Calculated properties

Crystal & Symmetry & Case & Method & Remark & Volume [Å³/atom] & measured \\
\hline
Pb4Cu4TeSSe4 & P-1 & +1.2% biaxial strain in the (100) plane & PBEsol & - & 22.7 & - \\
CsK₂TlCl₄ & P2/m & (010)-plane biaxial strain: +0.5% & r2SCAN & - & 34.6 & - \\
C₂₃H₂₅NO₄ & P1̄ & pressurized to 1 GPa & rVV10 & doubtful: the cell isn't fully relaxed & 8.6 & C23H25NO4 (P-1) at ambient pressure: volume 9.66 Å³/atom (173 K, diffraction) \\
Rb₄LiI₅ & Immm & - & PET-OMat-S+D3(BJ) (machine-learned potential) & - & 43.9 & - \\